DFT results

Crystal	Symmetry	System	Functional	Remark	Result	expt.
TaNiPt	C2/m, monoclinic	+1% biaxial strain in the (001) plane	optPBE-vdW	-	density of states within about 0.4 eV of the Fermi energy 0.507 states/eV per atom	-
naphthalene (C10H8)	-	-	non-SCC DFTB+LJ (tight binding)	-	calculated energy gap 3.70 eV	band gap = 5.0 eV (lower end of the quoted range of measured gaps)
Ni2AgAl5	P2, monoclinic	-	DFT (LDA)	-	calculated energy gap 0.00 eV	-
L12 PtCu3	-	-3% uniaxial strain along [110]	rVV10	-	calculated energy gap 0.00 eV	unstrained PtCu3 (ordered L1_2, Pm-3m): band gap = 0 eV (metallic, no gap)
HgMg4S5	I-4, tetragonal	-	DFT-HSE06	-	calculated min. direct gap 3.448 eV; median ħω of optical transitions 7.689 eV	-
InCuFe2S4	I-42m, tetragonal	+1.5% biaxial strain in the (001) plane, other dimensions held	DFT-PBEsol	-	magnetization M 0.00 μB per atom	-
MnBPb	P21/m, monoclinic	spins parallel	DFT (LDA)	-	volume 14.7 Å^3/atom	-
Mg4HgO5	I4/m, tetragonal	-	SevenNet-0 (machine-learned potential)	-	frequency of the lowest Γ-point optical mode (negative values denote imaginary frequencies) 103.7 cm^-1	-
Cd2AuGaSe4	I-42m, tetragonal	-	DFT-PBEsol	-	calculated energy gap 0.00 eV	-
BaSrCd2	R3m	on the lattice of BaSrZn2	DFT-HSE06	-	density of states within about 0.2 eV of the Fermi energy 0.890 states/eV per atom; average Fermi velocity 3.550 10⁵ m/s	-
Zr6ZnBi2	P-62m, hexagonal	-	PET-MAD-S 1.6 (machine-learned potential)	-	Voigt–Reuss–Hill shear modulus 46.74 GPa; Hill Young's modulus EH 121.1 GPa; second-order elastic constant C11 164.9 GPa; second-order elastic constant C12 73.00 GPa; second-order elastic constant C13 72.03 GPa; second-order elastic constant C33 129.4 GPa	-
Fe5PbAl4	P4/mmm	-	DFT (LDA)	-	density of states within about 0.2 eV of the Fermi energy 1.150 states/eV per atom; spin polarisation in the vicinity of the Fermi level -68.56 %; largest local magnetic moment (spin contribution) 2.102 μ_B	-
Nb8Ag	I4/mmm, tetragonal	-	HISS	-	density of states within about 0.2 eV of the Fermi energy 0.768 states/eV per atom	-
paramontroseite vanadium dioxide	Pnma, orthorhombic	-0.8% biaxial strain in the (010) plane	DFT-PBEsol	-	volume 10.3 Å^3/atom	unstrained VO2 (Pnma): volume = 11.21 Å³/atom (diffraction)
Pb3In2Zn2P4	P-3m1, trigonal	-	DFT-r2SCAN	-	crystal density 7.218 g/cm3; ⟨dNN⟩ 2.686 Å; a-axis length 4.024 Å; length of lattice vector c 18.14 Å; mean In-site bond distance (CN = 3) 2.655 Å	-
NbSn2Te6	C2/m, monoclinic	-	r2SCAN+D3(BJ)	-	formation enthalpy -0.24 eV/atom	-
Ta2PdS6	C2/m, monoclinic	+1% biaxial strain in the (100) plane	rVV10	-	density of states within about 0.2 eV of the Fermi energy 0.106 states/eV per atom; energy difference ΔE with respect to the unstrained lattice 1.345 meV per atom; mean in-plane stress (negative in compression) 1.152 GPa	-
LaNi4Ge	Cmmm, orthorhombic	-	SOGGA	-	calculated energy gap 0.00 eV	-
ScAl4N5	Immm, orthorhombic	-3.6% biaxial strain in the (001) plane, other dimensions held	DFT-r2SCAN	-	lowest photon energy hν with α ≥ 10 μm⁻¹ 4.466 eV; reflectance R at λ = 589 nm 17.70 %; real refractive index (589 nm) 2.453; k at 589 nm 0.003; real refractive index (193 nm) 2.617; k at 193 nm 0.634	Al0.8Sc0.2N (wurtzite, P63mc): refractive index = 2.124 (film, at 1550 nm, in the basal plane, prism coupling)
ZrTaNb	P3m1, trigonal	-3.6% biaxial strain in the (0001) plane	HSE12s	-	calculated energy gap 0.00 eV	-
SrP6	Fddd, orthorhombic	-	PET-OMat-S (machine-learned potential)	doubtful: it relaxed to a cell whose proportions differ from the given one's by over 8%	formation enthalpy -0.16 eV/atom	-
nickel ditelluride	R-3m, rhombohedral	-	r2SCAN+rVV10	-	a-axis length 3.833 Å; length of lattice vector c 17.86 Å; crystal density 6.882 g/cm3; ⟨dNN⟩ 2.567 Å; minimum distance from Ni to any other atom 2.567 Å	NiTe2 (P-3m1): density = 7.72 g/cm³ (directly measured)
AlGaSnBi2	P42/mmc, tetragonal	-	PET-OMat-S (machine-learned potential)	-	volume 26.7 Å^3/atom	-
Ba3As2S8	P-3m1, trigonal	+1.5% biaxial strain in the (0001) plane	DFT-r2SCAN	-	median ħω of optical transitions 6.512 eV; energy difference ΔE with respect to the unstrained lattice 2.539 meV per atom; mean in-plane stress (negative in compression) 1.056 GPa	-